Computed values

Q: What does r2SCAN give for tetragonal BiOCl?
A: The cohesive energy per atom is 3.53 eV atom⁻¹.

Measurements on Ni2TiAl (Fm-3m) find a = 5.87 Å.
Task: estimate the RPBE result for β′-Ni$_2$TiAl.
Answer: length of lattice vector a 5.947 Å

Measurements on Y3Ga5O12 (Ia-3d) find a Debye temperature of 585 K (garnet, from elastic constants).
Q: What does vdW-DF2 give for Y3Ga5O12 (space group Ia-3d)?
A: The longitudinal acoustic velocity (v$_L$) is 6.74 km/s, the v$_T$ is 3.77 km/s and the T$_{Debye}$ is 538 K.

Q: What does r2SCAN give for monoclinic BaGa$_2$Si$_2$O$_8$ (space group C2/c) (geometry optimized at the r²SCAN+rVV10 level)?
A: The electronic contribution to the dielectric constant is 2.71.

Experiment gives VB2 (P6/mmm) a volume of 7.82 Å³/atom (diffraction).
Task: estimate the rVV10 result for AlB2-type VB$_2$ (space group P6/mmm).
Answer: volume per atom 7.9 A^3/atom

Task: estimate the evGW0 result for Ba2ZnWO6 (space group Fm-3m) (on the r2SCAN structure).
Answer: computed energy band gap 5.04 eV

Experimentally, Tl2Hg3Se4 (C2/c) has an optical gap of 1.57 eV (at an unstated temperature).
Q: What does PBE+D3 give for monoclinic Tl$_2$Hg$_3$Se$_4$ (thallium mercury selenide) (space group C2/c)?
A: The computed energy band gap is 0.92 eV.

Task: estimate the PBEsol result for cubic CsSnCl$_3$ (space group Pm$\bar{3}$m).
Answer: ΔH$_f$ -1.49 eV atom⁻¹

Measurements on Hg3Se2Br2 (C2/m) find a volume of 28.79 Å³/atom (diffraction).
Task: estimate the rev-vdW-DF2 result for monoclinic Hg$_3$Se$_2$Br$_2$ (space group C2/m).
Answer: volume per atom 29.4 A^3/atom

As measured, Tl3AsSe3 (R3m) has a volume of 28.50 Å³/atom (diffraction).
Q: What does vdW-DF-cx give for rhombohedral Tl$_3$AsSe$_3$ (space group R3m)?
A: The volume per atom is 28.1 A^3/atom.

In experiments on SmAlO3 (Pnma), the bulk modulus is 198 GPa (perovskite, isotropic aggregate).
Q: What does HSE06 give for orthorhombic SmAlO$_3$?
A: The K$_0$ is 198 GPa.

Q: What does PBEsol give for rutile ZnF$_2$?
A: The highest Γ-point phonon frequency including LO-TO splitting is 504 1/cm.